Computed values

With PBE+D4, we obtain for double perovskite AlSr$_2$SbO$_6$ (+1.5% uniaxial strain along [110]) an electron band mass of 0.25 m_0.
Calculations on NiTiSi$_2$ [Pmn2$_1$, no. 31] (-0.8% biaxial strain in the (001) plane) with DFT (PBEsol) yield an a-axis lattice constant of 3.754 Å, a b-axis length of 5.390 Å, a length of lattice vector c of 4.968 Å, a crystallographic density D$_x$ of 5.377 g/cm^3, an average nearest-neighbor distance of 2.390 Å and a shortest bond length from Ni to its first coordination sphere of 2.328 Å.
With CHGNet 0.3.0 (machine-learned potential), we obtain for SiSn [F-43m] a bulk elastic modulus of 77 GPa.
Experimentally, unstrained SiO2 (P42/mnm) has an optical gap of 8.75 eV (single crystal, 290 K, optical absorption threshold). With DFT (PBEsol), we obtain for silica [Ima2, no. 46] (-1% uniaxial strain along [100]) a theoretical minimum direct energy gap of 5.939 eV.
With PET-OMAD-S (machine-learned potential), we obtain for ordered Sc$_{0.5}$Ga$_{0.5}$N [Fd-3m, no. 227] a cell volume per atom of 10.3 A^3/atom.
Calculations on ordered Zn$_{0.75}$Hg$_{0.25}$S$_{0.75}$Se$_{0.25}$ [Pm, no. 6] with DFT (PBE) yield a cell volume per atom of 22.3 A^3/atom.
With r²SCAN+rVV10, we obtain for MnTa$_3$S$_6$ [P6$_3$/mcm, no. 193] (remark: doubtful: it includes the strain energy of another functional's geometry) a heat of formation of -1.18 eV per atom.
With PET-OMat-S (machine-learned potential), we obtain for ZrTiWC [P-6m2] a heat of formation of -0.22 eV per atom.
With HSE06+D3(BJ), we obtain for ordered Hg$_{0.25}$Zn$_{0.75}$Se$_{0.5}$Te$_{0.5}$ [P3m1, no. 156] a theoretical minimum direct energy gap of 0.412 eV.
Calculations on NaNiO2 [P21/c] with AM05 (remark: doubtful) yield a near-Fermi-level density of states (DOS, window half-width ≈ 0.2 eV) of 0.286 states/eV per atom and a spin polarization near the Fermi level of 92.35 %.
With DFT (PBE), we obtain for TiRuIr2O8 [Pmmm] a longest center-to-vertex distance in the Ru coordination polyhedron of 1.996 Å.
Experiment gives SrCO3 (Pnma) a volume of 12.76 Å³/atom (diffraction). With PET-OMAD-S (machine-learned potential), we obtain for strontium carbonate [Pnma, no. 62] a cell volume per atom of 14.1 A^3/atom.
With PW91, we obtain for PbGe$_2$S$_3$ [P-3m1, no. 164] (remark: doubtful: it includes the strain energy of another functional's geometry) a heat of formation of -0.31 eV per atom.
Calculations on HgCd$_2$STe$_2$ [Imm2, no. 44] with DFT-LDA yield a cell volume per atom of 30.4 A^3/atom.
With HSE03, we obtain for Ba$_3$SeTe$_2$ [P-6m2, no. 187] a theoretical minimum direct energy gap of 2.638 eV.
When MgTiO3 (R-3) is measured, the band gap is 3.7 eV (298 K). Calculations on MgTiO3 [Pm-3m] with HSE06 hybrid DFT yield a theoretical energy band gap of 3.11 eV.